Ti13W2O32 (C2) was studied in r2SCAN+rVV10, where its shear modulus G equals 62 GPa and its elastic modulus (E) equals 162 GPa.
tetragonal NH$_{4}$MgF$_{3}$ (I4/mcm, #140) was studied in r2SCAN meta-GGA, where its shear modulus G equals 46 GPa and its elastic modulus (E) equals 114 GPa.
MnAl$_{2}$O$_{4}$ spinel (Fd$\bar{3}$m, #227) was studied in r2SCAN+U, where its shear modulus G equals 84 GPa and its elastic modulus (E) equals 221 GPa. As measured, it has a shear modulus of 88.7 GPa (single crystal, Brillouin scattering).
Within r2SCAN meta-GGA, trigonal SrMgSbI (P3m1, #156) is found to have a shear modulus G of 15 GPa and an elastic modulus (E) of 38 GPa.
orthorhombic GdNi$_{4}$Al (Cmmm, #65) was studied in r2SCAN meta-GGA, where its shear modulus G equals 70 GPa and its elastic modulus (E) equals 182 GPa.
Within r2SCAN+rVV10, monoclinic Ca$_{9}$(HTe)(OH)$_{17}$ (Cm, #8) is found to have a shear modulus G of 15 GPa and an elastic modulus (E) of 38 GPa.
orthorhombic AgS (Pbca, #61) was studied in r2SCAN+rVV10, where its shear modulus G equals 14 GPa and its elastic modulus (E) equals 39 GPa.
tetragonal SrAl$_{3}$Si (P4/nmm, #129) was studied in r2SCAN meta-GGA, where its shear modulus G equals 28 GPa and its elastic modulus (E) equals 72 GPa.
SnB3O6 (P21/c) was studied in r2SCAN meta-GGA, where its shear modulus G equals 15 GPa and its elastic modulus (E) equals 37 GPa.
Within r2SCAN+rVV10, RbLaSi2Te2O12 (P-3) is found to have a shear modulus G of 46 GPa and an elastic modulus (E) of 119 GPa.
Within r2SCAN+rVV10, Rb17BaMg9OF35 (I4mm) is found to have a shear modulus G of 24 GPa and an elastic modulus (E) of 64 GPa.
Within r2SCAN meta-GGA, orthorhombic CaSn$_{2}$O$_{4}$ (Imma, #74) is found to have a shear modulus G of 19 GPa and an elastic modulus (E) of 53 GPa.